Computed values

## AlB3P2As2 (P3m1), (11-20) facet, t_film = 6.7 Å
DFT-HSE06 results
calculated lowest direct band-gap energy E_dir: 1.633 eV

## AlGaSb2 (Pmn2_1), (100) facet, t_film = 8.7 Å
GW (G₀W₀@r2SCAN) results
calculated lowest direct band-gap energy E_dir: 2.226 eV

## Sb3AsSe6 (P2_1/m), 2D form, N = 2 layers
HSE06+D3 results
calculated lowest direct band-gap energy E_dir: 0.902 eV

## hexagonal LaBr3 (P63/m)
DFT-PBEsol results
calculated lowest direct band-gap energy E_dir: 3.141 eV
experimental value: band gap = 5.9 eV

## Ag2SiSe3 (P2_1/c), (010) facet, t_film = 10.3 Å
HISS+SOC results
calculated lowest direct band-gap energy E_dir: 2.929 eV

## BaMoO4 (P21/m)
DFT (LDA) results
calculated lowest direct band-gap energy E_dir: 4.271 eV
experimental value: BaMoO4 (scheelite, I41/a): optical gap = 4.3 eV (powder, solid-state synthesis at 900 C, crystallite size 154 nm, UV-Vis absorption)

## In3Al2P4As (Imm2)
DFT-HSE06 results
calculated lowest direct band-gap energy E_dir: 2.024 eV

## CdFrI3 (C2/m), (001) facet, t_film = 12.2 Å
HSE03 results
calculated lowest direct band-gap energy E_dir: 3.914 eV

## ZnHgMg2Se4 (I-42m), (100) facet, t_film = 8.9 Å
DFT-HSE06 results
calculated lowest direct band-gap energy E_dir: 1.926 eV

## Si2GeSn (Ama2), (100) facet, hydrogen-terminated film, 10.0 Å thick
sX-LDA results
calculated lowest direct band-gap energy E_dir: 1.033 eV

## Ti2CeO6 (P-31m), (11-20) facet, t_film = 7.6 Å
HSE12 results
calculated lowest direct band-gap energy E_dir: 4.064 eV
experimental value: bulk Ti2CeO6 (C2/m): band gap = 2.7 eV

## Cd2BeSeTe2 (Imm2), (100) facet, t_film = 8.4 Å
DFT-PBEsol results
calculated lowest direct band-gap energy E_dir: 1.465 eV